With r2SCAN meta-GGA, we obtain for NbCu5 in F-43m (on the lattice of ZrCu5) (remark: doubtful) an electrical resistivity at 300 K of 87 μΩ cm.

Calculations on Cu3Al3SeS5 in P31m with DFT (PBEsol) yield a formation energy per atom of -0.7 eV atom⁻¹.

Calculations on MnSn4 in Fmmm with r2SCAN meta-GGA yield an average DOS within approximately ±0.4 eV of the Fermi level of 0.477 states/eV per atom, a VRH shear modulus G of 25.93 GPa, a Young's modulus E in the Hill approximation of 66.91 GPa, a max. atomic spin moment ms of 3.567 Bohr magnetons, a Poisson's ratio (Voigt–Reuss–Hill average) of 0.290 and a polycrystalline longitudinal sound velocity of 3.555 km s⁻¹.

With r2SCAN meta-GGA, we obtain for Pb2Sn2CdTe5 in P3m1 a mass per unit volume of 6.715 g cm⁻³, a mean nearest-neighbor separation of 3.014 Å, a lattice parameter along the a axis of 4.555 Å, a unit cell dimension c of 19.30 Å and a Cd-site bond length averaged over the 2 nearest neighbours of 2.840 Å.

Calculations on 2H-SnS2 in P-3m1 (at 3 GPa) with r²SCAN+D3(BJ) (remark: doubtful: two programs disagree under rev-vdW-DF2) yield a phonon thermal conductivity along the c-axis at 300 K of 4.917 W m-1 K-1. When SnS2 (P-3m1) is measured, the thermal conductivity is 3.45 W/(m K) (nanostructure, 16 nm, in the basal plane, 295 K, microfabricated thermoelectric measurement platform).

Calculations on Co3Al2Si in P4/mmm with DFT (PBEsol) yield a B0 of 204 GPa.

Calculations on HfZr2N in C2 ([100] axis strained uniaxially by -1%) with r2SCAN meta-GGA yield an average volume per atom of 18 Å³/atom.

With DFT (PBEsol), we obtain for MgBeZn2Te4 in P3m1 a softest optical mode frequency at q = 0 (negative if unstable) of 31.22 cm⁻¹, a mean electronic dielectric constant ε∞ of 7.630, a long-wavelength refractive index n∞ averaged over polarisation directions of 2.762 and a ne − no of 0.011.